First-principles data

TiSi$_2$O$_6$ (C222, orthorhombic)
functional: GGA-PBEsol
volume: 15.9 Å³/atom

Mn-Co compound MnCo (R$\bar{3}$m, rhombohedral), uniaxial strain ∥ [11$\bar{2}$0]: -1%
functional: GGA-PBE
density of states within about 0.4 eV of the Fermi level: 1.619 states/eV per atom
spin polarisation near the Fermi level: 4.20 %
largest spin moment on one atom: 0.522 μB
energy relative to the unstrained cell: 1.306 meV/atom
uniaxial stress, positive in tension: -3.801 GPa

Ag-In compound AgIn (R$\bar{3}$m, rhombohedral)
functional: GGA-PBEsol
density: 9.207 g/cm³
mean distance to the nearest neighbour: 2.927 Å
lattice constant a: 3.194 Å
lattice constant c: 13.64 Å
mean distance from the In site to its 12 nearest neighbours: 3.060 Å

Au-Ni-Bi compound AuNiBi$_2$ (P$\bar{3}$m1, trigonal), same cell size and shape as PdNiBi$_2$
functional: GGA-PBE
density of states within about 0.2 eV of the Fermi level: 0.424 states/eV per atom
mean Fermi velocity: 6.871 10⁵ m/s

FeSi-type CoGe
functional: r²SCAN+rVV10
volume: 12.0 Å³/atom

trigonal Te (P3$_2$21, trigonal)
functional: GGA-PBE
lattice constant a: 4.489 Å
lattice constant c: 5.949 Å
density: 6.121 g/cm³
mean distance to the nearest neighbour: 2.885 Å
measured: a = 4.456, c = 5.927 Å (hexagonal A8, 293 K), density 6.24 g/cm³ (hexagonal-rhombohedral, metallic)

GeSe (P63mc)
functional: HSEsol
calculated band gap: 1.26 eV
measured: GeSe (Pnma): band gap 1.13 eV (single crystal, room-temperature absorption)

wurtzite InSb (P6$_3$mc, hexagonal), initial space group Cmc21
functional: GGA-PBE
shear modulus (Hill average): 18.69 GPa
Young's modulus (Hill average): 47.93 GPa
elastic constant C11: 63.85 GPa
elastic constant C12: 26.61 GPa
elastic constant C13: 18.51 GPa
elastic constant C33: 75.01 GPa
measured: InSb (F-43m): shear modulus 22.1 GPa (isotropic average of measured elastic constants); InSb (zincblende, F-43m): Young's modulus 61.9 GPa (isotropic polycrystal average)

double perovskite Ba2CoMoO6, +2% biaxial strain parallel to (001)
functional: GGA-PBEsol
volume: 13.0 Å³/atom
measured: unstrained Ba2CoMoO6 (Fm-3m): volume 13.22 Å³/atom (diffraction)

tetragonal FeTe (P4/nmm)
functional: LDA
remark: without LO-TO splitting
highest zone-center phonon frequency: 281 cm-1

HfGeO$_4$ (Cmmm, orthorhombic)
functional: SCAN
mean electron effective mass: 0.36 m_e

PdCo7 (Fmmm)
functional: PET-OMat-S (machine-learned potential)
lowest optical phonon at the zone centre (negative if imaginary): 113.6 cm⁻¹

wurtzite CdO (P6$_3$mc, hexagonal), biaxially strained by -1% in the (0001) plane
functional: PBE0
calculated band gap: 1.77 eV
measured: unstrained CdO (phase not stated): band gap 0.84 eV (indirect)

La-Pt-Pd compound La$_2$Pt$_3$Pd$_3$ (P$\bar{4}$m2, tetragonal), biaxially strained by +2% in the (100) plane
functional: GGA-PBEsol
calculated band gap: 0.00 eV

ordered Sc$_{0.6}$In$_{0.4}$N (I4/mmm, tetragonal), uniaxial strain ∥ [001]: +0.75%
functional: GGA-PBE
mean electron effective mass: 0.31 m_e

tantalum oxide Ta$_2$O$_5$ (Pmm2, orthorhombic), biaxially strained by -2% in the (001) plane
functional: r²SCAN
volume: 12.1 Å³/atom
measured: unstrained Ta2O5 (Pmmm): volume 12.73 Å³/atom (diffraction)